Calculated properties

When PbTe3 in P4/mmm (at the lattice parameters of SnTe3) is calculated with HSE06 (remark: without LO-TO splitting), the ω_max(Γ) is 141 cm^-1.
When InLuY2Mg2 in P-3m1 is calculated with r2SCAN, the atomic volume is 26.3 Å³ per atom.
When CrSi2 (chromium disilicide) in Fddd (biaxial ε_∥ = +1%, (001) plane) is calculated with PET-OMat-S (machine-learned potential) (remark: without LO-TO splitting), the ω_max(Γ) is 491 cm^-1. When CrSi2 (P6222) is measured, the highest zone-centre phonon is 456 cm⁻¹ (the highest Raman-active mode, at 295 K, by Raman spectroscopy, on a single crystal).
We ran HSE06 on K2Rb2CsH5 in C2/m and found that its theoretical band gap is 3.81 eV.